Calculated properties

WC gives palladium monotelluride (space group Fm-3m) (remark: without LO-TO splitting) a highest-frequency Γ mode without LO–TO splitting of 143 cm-1.
MACE-MPA-0 (machine-learned potential) gives Mg$_{2}$Mn$_{3}$S$_{2}$Te$_{3}$ (space group R3m) (remark: without LO-TO splitting) a highest-frequency Γ mode without LO–TO splitting of 299 cm-1.
rVV10 gives Zr2I5Cl (space group Amm2) (remark: without LO-TO splitting) a highest-frequency Γ mode without LO–TO splitting of 272 cm-1.
r2SCAN predicts that Mn3Si (space group Pm-3n) (remark: doubtful; without LO-TO splitting) has a highest-frequency Γ mode without LO–TO splitting of 400 cm-1.
PET-OMat-S (machine-learned potential) predicts that Ag$_{2}$FeCuSb$_{2}$O$_{8}$ (space group P-4) (remark: doubtful: it relaxed to a cell whose proportions differ from the given one's by over 8%; without LO-TO splitting) has a highest-frequency Γ mode without LO–TO splitting of 679 cm-1.
PET-OMat-S (machine-learned potential) gives MoZrCN (space group P4mm) (remark: without LO-TO splitting) a highest-frequency Γ mode without LO–TO splitting of 659 cm-1.
MACE-MPA-0 (machine-learned potential) predicts that MgVF6 (space group Fm-3m) (remark: without LO-TO splitting) has a highest-frequency Γ mode without LO–TO splitting of 625 cm-1.
MACE-MPA-0 (machine-learned potential) predicts that BaAuAl (space group Pnma) (remark: without LO-TO splitting) has a highest-frequency Γ mode without LO–TO splitting of 251 cm-1.
rVV10 predicts that C10H2F4O2Se (space group P-1) (remark: without LO-TO splitting) has a highest-frequency Γ mode without LO–TO splitting of 3192 cm-1.
r2SCAN gives TaPd$_{2}$Au (space group I4/mmm) (remark: without LO-TO splitting) a highest-frequency Γ mode without LO–TO splitting of 195 cm-1.
PET-OMat-S (machine-learned potential) gives Cu$_{4}$Rh$_{2}$NiAl$_{7}$ (space group C2/m) (remark: without LO-TO splitting) a highest-frequency Γ mode without LO–TO splitting of 330 cm-1.
PBEsol predicts that BaSrO2 (space group P-6m2) (+2% uniaxial strain along [11-20]) (remark: without LO-TO splitting) has a highest-frequency Γ mode without LO–TO splitting of 446 cm-1.
PET-MAD-S 1.6 (machine-learned potential) predicts that SrCu$_{5}$Te$_{6}$ (space group C2/m) (remark: without LO-TO splitting) has a highest-frequency Γ mode without LO–TO splitting of 232 cm-1.
MACE-MPA-0 (machine-learned potential) gives barium lutetium tantalate (space group P4/mmm) (remark: without LO-TO splitting) a highest-frequency Γ mode without LO–TO splitting of 750 cm-1.
MACE-MPA-0 (machine-learned potential) predicts that K5PtCuO2 (space group P4/mmm) (remark: without LO-TO splitting) has a highest-frequency Γ mode without LO–TO splitting of 440 cm-1.
Experimentally, CClN (Pmmn) has a highest zone-centre phonon of 2210 cm⁻¹ (polycrystal, 78 K, Raman). LDA predicts that CClN (space group R3m) (remark: without LO-TO splitting) has a highest-frequency Γ mode without LO–TO splitting of 2231 cm-1.
SevenNet-0 (machine-learned potential) predicts that NbNiSi (space group Imm2) (remark: without LO-TO splitting) has a highest-frequency Γ mode without LO–TO splitting of 365 cm-1.
SevenNet-0 (machine-learned potential) gives Rh$_{5}$Ni (space group Cmmm) (remark: without LO-TO splitting) a highest-frequency Γ mode without LO–TO splitting of 216 cm-1.
EAM (force field) gives Au$_{7}$Pt (space group I4/mmm) (remark: without LO-TO splitting) a highest-frequency Γ mode without LO–TO splitting of 126 cm-1.
MACE-MPA-0 (machine-learned potential) predicts that PbGeSeO6 (space group P312) (remark: without LO-TO splitting) has a highest-frequency Γ mode without LO–TO splitting of 646 cm-1.
r2SCAN predicts that CoPdSn$_{6}$ (space group R-3) (remark: without LO-TO splitting) has a highest-frequency Γ mode without LO–TO splitting of 243 cm-1.
SevenNet-l3i5 (machine-learned potential) predicts that In5AlP4Bi2 (space group P3m1) (remark: without LO-TO splitting) has a highest-frequency Γ mode without LO–TO splitting of 406 cm-1.
PET-OMat-S (machine-learned potential) predicts that Sr$_{2}$Ni$_{3}$O$_{5}$ (space group Cmmm) (remark: without LO-TO splitting) has a highest-frequency Γ mode without LO–TO splitting of 603 cm-1.
EAM (force field) predicts that NiAu$_{6}$ (space group R-3m) (remark: without LO-TO splitting) has a highest-frequency Γ mode without LO–TO splitting of 139 cm-1.
SevenNet-0 (machine-learned potential) gives Y$_{2}$TaNbO$_{8}$ (space group P2) (remark: without LO-TO splitting) a highest-frequency Γ mode without LO–TO splitting of 775 cm-1.
MACE-MPA-0 (machine-learned potential) predicts that CrCuPd$_{6}$ (space group P4/mmm) (remark: not the ground state; without LO-TO splitting) has a highest-frequency Γ mode without LO–TO splitting of 202 cm-1.
PET-OMat-S (machine-learned potential) predicts that YNiAl$_{4}$Si$_{2}$ (space group R-3m) (remark: without LO-TO splitting) has a highest-frequency Γ mode without LO–TO splitting of 342 cm-1.
r2SCAN predicts that MgSc$_{2}$Fe (space group P4/mmm) (-1% biaxial strain in the (001) plane) (remark: without LO-TO splitting) has a highest-frequency Γ mode without LO–TO splitting of 284 cm-1.
MACE-MPA-0 (machine-learned potential) predicts that Ca$_{3}$PbSe$_{4}$ (space group P4/mmm) (remark: without LO-TO splitting) has a highest-frequency Γ mode without LO–TO splitting of 188 cm-1.
MACE-MPA-0 (machine-learned potential) gives FeMn$_{6}$Pd (space group Pmm2) (remark: without LO-TO splitting) a highest-frequency Γ mode without LO–TO splitting of 265 cm-1.
PBEsol predicts that AgCu$_{3}$Al$_{6}$ (space group P3m1) (remark: without LO-TO splitting) has a highest-frequency Γ mode without LO–TO splitting of 345 cm-1.
MACE-MPA-0 (machine-learned potential) predicts that YMgAsO (space group P4/nmm) (remark: without LO-TO splitting) has a highest-frequency Γ mode without LO–TO splitting of 421 cm-1.